Task: estimate the PBEsol result for palladium.
Answer: cell volume per atom 15 Å^3/atom
In experiments on it, the volume is 14.71 Å³/atom (diffraction).

Q: What does PBEsol give for AlAgSeS in I2₁2₁2₁, #24 (1/1 superlattice)?
A: The cell volume per atom is 22 Å^3/atom.

Q: What does PET-OMAD-S (machine-learned potential) give for TiAl in P4/mmm (3 + 3 superlattice)?
A: The cell volume per atom is 16 Å^3/atom.

Task: estimate the PBEsol result for In₄AsPSb₂ in P222₁, #17 (2/2 superlattice).
Answer: cell volume per atom 31 Å^3/atom